When PrCuSi (space group P63/mmc) is calculated with DFT-r2SCAN, the cell volume per atom is 21 Å3/atom. As measured, it has a volume of 20.35 Å³/atom (diffraction).
We ran DFT-r2SCAN on TlBa2TaO6 (space group I4/m) and found that its cell volume per atom is 15 Å3/atom.
We ran r²SCAN+rVV10 on Cs2Mg3I8 (space group C2/m) and found that its cell volume per atom is 43 Å3/atom.
We ran r²SCAN+rVV10 on CoNSe (space group C2/m) and found that its cell volume per atom is 20 Å3/atom.
When Cu2HfSeTe2 (space group C2/m) is calculated with DFT-r2SCAN, the cell volume per atom is 23 Å3/atom.
We ran r²SCAN+rVV10 on In2SnBr2Cl2 (space group C2/m) and found that its cell volume per atom is 32 Å3/atom.
We ran DFT-r2SCAN on Ra2YbSbO6 (space group Fm-3m) and found that its cell volume per atom is 15 Å3/atom.
We ran DFT-r2SCAN on Fe12P7U2 (space group P-6) and found that its cell volume per atom is 12 Å3/atom.
We ran DFT-r2SCAN on Sc5Co2Rh (space group I4/mcm) and found that its cell volume per atom is 18 Å3/atom.
When WMoSe2S2 (space group P-6m2) is calculated with r²SCAN+rVV10, the cell volume per atom is 19 Å3/atom.
We ran r²SCAN+rVV10 on KLaMnTe3 (space group Cmcm) and found that its cell volume per atom is 35 Å3/atom.
We ran r²SCAN+rVV10 on Cl6FrH (space group C2/m) and found that its cell volume per atom is 28 Å3/atom.
When Nb2Ni2Rh (space group P4/mbm) is calculated with DFT-r2SCAN, the cell volume per atom is 14 Å3/atom.
When EuGe2Mo2N (space group P4/mmm) is calculated with DFT-r2SCAN, the cell volume per atom is 16 Å3/atom.
We ran r²SCAN+rVV10 on HgIn2Te2Se2 (space group P1) and found that its cell volume per atom is 32 Å3/atom.
We ran r²SCAN+rVV10 on I10La6Os (space group P-1) and found that its cell volume per atom is 42 Å3/atom. Experimentally, it has a volume of 41.38 Å³/atom (293 K, diffraction).